DFT results

1. gadolinium yttrium oxide (Gd3Y13O23) (space group P1), (-311)-oriented surface: DFT-r2SCAN surface energy σ 1.00 J m⁻²
2. intermetallic CaNiAl2 (space group Cmcm): DFT-r2SCAN ρ 3.40 g/cm³, formation energy with respect to competing phases -18 meV atom⁻¹, cohesive energy per atom 3.98 eV per atom, total DOS at the Fermi energy 0.45 per eV per atom
3. zinc telluride (ZnTe) (space group R-3): r²SCAN+rVV10 atomic volume 34.1 Å³/atom; vs experiment: ZnTe (F-43m): volume = 28.08 Å³/atom (diffraction)
4. lithium platinum hydride (Li2PtH6) (space group Fm-3m): DFT-r2SCAN theoretical min. direct gap 4.91 eV
5. CuCoIn2Se5 (space group P21/c): r²SCAN+rVV10 (remark: the magnetic order is undecided) maximum atomic magnetic moment μ_max 1.00 μ_B, J_s 0.00 T, magnitude of the spin polarisation of the Fermi-level density of states 0.00 %, E(lowest non-FM order) − E(FM) -3 meV per magnetic atom
6. intermetallic Mn4CoAu(210) slab (space group P4_2/mmc): DFT-r2SCAN vacuum work function 4.14 eV
7. Cs2Te (space group P-3m1): DFT-r2SCAN atomic volume 55.3 Å³/atom
8. Cs3PdO2 (space group P42/mnm): DFT-HSE06 theoretical VBM–CBM gap 1.51 eV
9. AuV3O6 (space group P21/c): r²SCAN+U ρ 6.54 g/cm³, formation energy with respect to competing phases 68 meV atom⁻¹, total DOS at the Fermi energy 0.10 per eV per atom
10. Ba4Sc2Cr5HfGe2VO8 (space group P4/mmm): DFT-r2SCAN formation energy -2.18 eV per atom
11. aluminum germanide (Al2Ge) (space group P4/nmm): DFT-r2SCAN ρ 4.07 g/cm³, formation energy with respect to competing phases 180 meV atom⁻¹, cohesive energy per atom 3.51 eV per atom, total DOS at the Fermi energy 0.40 per eV per atom
12. Sn3S5 (space group P63/mmc): r²SCAN+rVV10 formation energy -0.20 eV per atom
13. Be4SiN4 (space group Cm), (11-1) surface: DFT-r2SCAN surface energy σ 2.46 J m⁻²
14. bismuth scandium tin oxide (BiScSnO5) (space group Pbam): r²SCAN+rVV10 formation energy -2.34 eV per atom
15. intermetallic Ti4Ta7Mn (space group P4/mmm): DFT-r2SCAN ρ 11.96 g/cm³, formation energy with respect to competing phases 44 meV atom⁻¹, cohesive energy per atom 6.45 eV per atom, total DOS at the Fermi energy 1.23 per eV per atom
16. Rb4Ti2NH2OF15 (space group P1): DFT-r2SCAN elastic shear modulus 9 GPa, modulus of elasticity 24 GPa
17. LiSi3BO8 (space group P1): G0W0@r²SCAN, before the exciton theoretical E_g (G0W0, no excitonic correction) 8.97 eV
18. BaAl2Ge (space group Pm): DFT-r2SCAN ρ 4.39 g/cm³, formation energy with respect to competing phases 48 meV atom⁻¹, cohesive energy per atom 3.68 eV per atom, total DOS at the Fermi energy 0.24 per eV per atom
19. nickel manganese oxide (NiMnO3) (space group Pnna): r²SCAN+U net magnetization 0.00 μB/atom; vs experiment: NiMnO3 (R-3): saturation moment per atom = 0.088 μB (298 K, room temperature, not ground state)
20. Ba2Mn2Fe7GaO16 (space group Pc): r²SCAN+U bulk modulus B 130 GPa
21. titanium hydride (TiH) (space group Fm-3m), (100)-oriented surface: DFT-r2SCAN vacuum work function 4.08 eV
22. cadmium nickel chromium sulfide (Cd3NiCr8S16) (space group Cc), (111)-oriented surface: DFT-r2SCAN (remark: may be polar) surface energy σ 0.99 J m⁻²
23. zinc hafnium molybdenum oxide (ZnHfMoO6) (space group P312): DFT-r2SCAN ρ 7.08 g/cm³, formation energy with respect to competing phases 127 meV atom⁻¹, cohesive energy per atom 5.85 eV per atom
24. intermetallic LiCdBi(110) slab (space group F-43m): r²SCAN+D4 surface energy σ 0.41 J m⁻²
25. intermetallic Fe6CoPt2(103) slab (space group I4/mmm): DFT-r2SCAN surface energy σ 2.25 J m⁻²
26. K3Ir2O6F3 (space group R-3c): DFT-r2SCAN atomic volume 15.0 Å³/atom
27. Bi2Ni2O5 (space group P2): r²SCAN+U+rVV10 formation energy -1.25 eV per atom
28. manganese gallium chloride (MnGa2Cl8) (space group Pc): r²SCAN+U+rVV10 formation energy -1.40 eV per atom
29. calcite-type SrCO3(10-14) slab: DFT-r2SCAN surface energy σ 0.40 J m⁻²
30. intermetallic VCo3Pd2(001) slab (space group Pmmm): DFT-r2SCAN surface energy σ 2.01 J m⁻²
31. La2Be2GeSi(110) slab (space group Imm2): DFT-r2SCAN surface energy σ 1.19 J m⁻²
32. intermetallic VCrAl (space group P-3m1): DFT-r2SCAN atomic volume 14.2 Å³/atom